compound & space group & system & experiment & functional & remark & result \\
\hline
B1 AlN & - & - & AlN (wurtzite, P63mc): static permittivity 8.8 & r2SCAN & - & static dielectric constant 17.9 \\
Li3P & P63/mmc & - & - & r2SCAN+rVV10 & - & formation energy -0.72 eV/atom \\
TlY2Te4 & R-3m & - & - & vdW-DF-cx & - & magnetic moment 0.00 μB/atom \\
Ga$_2$AlO$_4$ & C2/m, monoclinic & - & - & r2SCAN & - & volume 12.2 Å³/atom \\
NaCl-type CaTe & - & - & optical gap 4.1 eV & r2SCAN & - & calculated least direct gap 3.06 eV; calculated band gap with spin-orbit coupling 1.68 eV \\
MgCu$_4$As$_2$ & P4$_2$/mnm, tetragonal & - & - & r2SCAN & - & root-mean-square Fermi velocity 5.95 10⁵ m/s; plasma frequency along a 2.54 eV; plasma frequency along b 2.54 eV; plasma frequency along c 4.13 eV \\
HfTaWGe & Cmcm & - & - & r2SCAN & - & density 14.58 g/cm³; energy above competing phases 71 meV/atom; cohesive energy 6.97 eV/atom; states at Fermi level 0.39 per eV per atom \\
Gd$_3$LuGe$_4$O$_{14}$ & R-3m, rhombohedral & - & - & HSE06 & - & calculated band gap 4.84 eV \\
SiP$_2$ & Pnma, orthorhombic & temperature: 300 & - & Boltzmann equation in the hybrid HSE06 & - & mean lattice thermal conductivity at 300 K by the Boltzmann equation in HSE06 39.86 W/(m K); lattice thermal conductivity in HSE06 at 300 K in the worst direction 21.66 W/(m K); ratio of the lattice thermal conductivity in HSE06 at 300 K in the best direction to that in the worst 3.5; mean width of the phonons, as a share of their frequency, in HSE06 at 300 K 0.4 %; share of the lattice thermal conductivity that is tunnelling between modes at 300 K by the Boltzmann equation in HSE06 0.00 % \\
ordered W$_{0.5}$Mo$_{0.5}$O$_3$ & P4/nmm, tetragonal & - & - & r2SCAN+U & - & density 5.55 g/cm³; energy above competing phases 23 meV/atom \\
Nb$_4$As$_3$N & P6$_3$/mmc, hexagonal & (11-22) slab & - & r2SCAN & - & surface energy 1.85 J/m2 \\
Co$_4$Nb$_2$O$_9$ & P-3c1, trigonal & temperature: 300 & - & HSE06 & without scattering by spins & lattice thermal conductivity in its best direction at 300 K by the Boltzmann equation in HSE06 4.09 W/(m K); mean lattice thermal conductivity with one isotope of each element at 300 K by the Boltzmann equation in HSE06 4.04 W/(m K); lattice thermal conductivity along a at 300 K by the Boltzmann equation in HSE06 4.00 W/(m K); lattice thermal conductivity along b at 300 K by the Boltzmann equation in HSE06 4.00 W/(m K); lattice thermal conductivity along c at 300 K by the Boltzmann equation in HSE06 4.09 W/(m K) \\
SrLaGa$_3$O$_7$ & Cmm2, orthorhombic & - & - & r2SCAN & - & shear modulus 47 GPa; Young's modulus 123 GPa \\
Hf$_3$C$_2$N & Immm, orthorhombic & spin-orbit: if heavy & - & Ziman's formula (on r2SCAN's electron-phonon coupling, with PBEsol's spin-orbit correction) & - & rise of the phonon-limited resistivity with temperature at 300 K in r2SCAN, with any correction for spin-orbit coupling 0.478 % per K \\
ZnBeGe$_2$N$_4$ & I-4, tetragonal & - & - & r2SCAN & - & density 5.59 g/cm³; energy above competing phases 38 meV/atom; cohesive energy 4.54 eV/atom \\
RbTlCdSe$_3$ & C2, monoclinic & - & - & r2SCAN+rVV10 & - & lattice thermal conductivity in its best direction at 300 K by the Boltzmann equation in r2SCAN 0.41 W/(m K) \\